Calculated properties

orthorhombic Al1 As1 In2 N2 (#44) by SCAN (remark: doubtful: it includes the strain energy of another functional's geometry) → formation energy per atom -0.4 eV per atom
tetragonal ordered LiCaAs$_{0.5}$Sb$_{0.5}$ (#99) by PBE → formation energy per atom -0.7 eV per atom
ZnLaYO4 (I4mm) by PBE → directional harmonic mean hole mass ⟨1/m$_{h}$*⟩⁻¹ 0.712 m0
monoclinic ordered Sn$_{0.1}$Ge$_{0.1}$Si$_{0.8}$C (#6), shear strain of +5.4% between the [001] and [010] directions by PBEsol → mean nearest-neighbour (NN) spacing 1.896 Å, shortest C–X distance (X in the first shell) 1.852 Å, largest C–ligand distance in the first coordination shell 2.138 Å
hcp zinc by vdW-DF → lowest optical-branch frequency at the BZ center (negative for an imaginary mode) 89.47 cm⁻¹
orthorhombic MgSiAs$_{2}$ (magnesium silicon arsenide) (#33) by HSE06@PBE → calculated electronic band gap 2.0 eV; vs expt.: MgSiAs2 (I-42d): band gap 1.83 eV
As1 In1 S4, 2D sheet, isotropic in-plane strain of +4% by r2SCAN+D3(BJ) → ionisation energy 6.6 eV
Pd3Cu (Cmmm), +0.8% biaxial strain in the (001) plane by PBEsol → a-axis length 5.410 Å, unit-cell parameter b 7.726 Å, c 2.687 Å, density ρ 11.32 g cm⁻³, mean nearest-neighbour (NN) spacing 2.687 Å, shortest Cu–X distance (X in the first shell) 2.687 Å
tetragonal Al6 Co1 Rh1 Ru4 (#99), (001) in-plane biaxial strain of +2.25% by PBE → V/N 14 Å³/atom
tetragonal Ca1 Cl1 Mo1 S2 (#119), uniaxial [100] strain of +1.5% by PET-OMAD-S (machine-learned potential) → energy difference ΔE with respect to the unstrained lattice 0.984 meV atom⁻¹, uniaxial stress (tension positive) 0.937 GPa
Mg2CuPAs (P3m1) by PET-OMAD-S (machine-learned potential) → lowest optical-branch frequency at the BZ center (negative for an imaginary mode) 110.8 cm⁻¹
orthorhombic SnO$_{2}$ (tin dioxide) (#60), fixed TiO$_{2}$ cell by PBEsol (remark: without LO-TO splitting) → highest optical phonon frequency at Γ 875 cm⁻¹; vs expt.: unstrained SnO2 (rutile, P42/mnm): highest zone-centre phonon 776 cm⁻¹ (single crystal, B2g, Raman)
orthorhombic Cr1 Mn1 O4 (#65), uniaxial [100] strain of -1.5% by PBEsol → largest O–ligand distance in the first coordination shell 1.891 Å, avg. transverse strain ε$_{T}$ 0.254 %
orthorhombic Ge1 O6 Zr2 (#21) by LDA → calculated electronic band gap 4.3 eV
L12 AuCu3 (Pm-3m) by EAM (force field) → bulk modulus K 105 GPa; vs expt.: bulk modulus 152 GPa
MnHfO3 (R3c) by PBE → formation energy per atom -2.7 eV per atom
monoclinic ordered Ga$_{0.5}$In$_{1.5}$O$_{3}$ (#6), uniaxial [100] strain of +2% by PBEsol → energy difference ΔE with respect to the unstrained lattice 2.264 meV atom⁻¹, uniaxial stress (tension positive) 3.062 GPa
trigonal ordered Si$_{1.5}$Ge$_{0.5}$C (#156), pressure: 1.5 GPa by rev-vdW-DF2 → volume strain ε$_{V}$ -2.036 %
Se2 Sn1 Te2 Zr1, 2D sheet by PBE (remark: doubtful) → workfunction 5.4 eV
monoclinic Hf1 O6 Zr2 (#5), uniaxial [100] strain of -1.2% by PET-OMat-S (machine-learned potential) → V/N 25 Å³/atom
stannite-type copper zinc germanium selenide by LDA → V/N 21 Å³/atom; vs expt.: volume 21.73 Å³/atom (diffraction)
orthorhombic Mg2 O4 Pt1 (#74), uniaxial [001] strain of -1.5% by PET-MAD-S 1.6 (machine-learned potential) → V/N 11 Å³/atom
Cd2ZnCl6 (P-3m1) by PBE → electron band mass 0.70 m0
Sb4SeTe5 (R-3m) by LDA → formation energy per atom -0.1 eV per atom